Simulation summary

At the M11 level, trigonal HgZn5S5Se [P3m1] (-1.6% [0001] uniaxial strain) shows a computed E_g^dir of 6.740 eV and a median of the energy distribution of optical transitions of 12.05 eV.
At the SCAN level, hexagonal SnMg2F6 [P-62m] shows a computed E_g^dir of 4.634 eV.
According to DFT (PBEsol), cubic Ca2ZrPdO6 [Fm-3m] has a computed E_g^dir of 1.525 eV.
According to GW (G0W0@PBE), high quartz (silica) (-1.2% [0001] uniaxial strain) has a computed E_g^dir of 9.010 eV. Experimentally, unstrained SiO2 (P42/mnm) has an optical gap of 8.75 eV (single crystal, 290 K, optical absorption threshold).
According to DSH, MgYNO [Pca21] (on the lattice of MgLaNO) has a computed E_g^dir of 3.770 eV.
According to PBE0-1/3, tetragonal MgCd2HgS4 [I-42m] (+1.6% [100] uniaxial strain) has a computed E_g^dir of 3.364 eV and a median of the energy distribution of optical transitions of 8.215 eV.
At the optB88-vdW level, orthorhombic BiInS3 [Cmc2_1] shows a computed E_g^dir of 1.661 eV. Measurements on BiInS3 (Pnma) find a band gap of 1.3 eV (film, 500 nm, optical absorption).
According to HSE06+D3, triclinic C2Cl16Si6 [P-1] (3 GPa) has a computed E_g^dir of 5.861 eV.
At the hybrid DFT (HSE06) level, Pb8Se5STe2 [F222] shows a computed E_g^dir of 0.685 eV.
According to hybrid DFT (HSE06), K5PtAgO2 [P4/mmm] has a computed E_g^dir of 0.775 eV.
At the PBEsol0 level, NaLiZnS2 [I-4m2] shows a computed E_g^dir of 3.839 eV. Experiment gives NaLiZnS2 (alloy, P-3m1) a band gap of 3.41 eV (UV-Vis transmission).
According to DD-RSH-CAM, zinc-blende beryllium sulfide has a computed E_g^dir of 7.445 eV.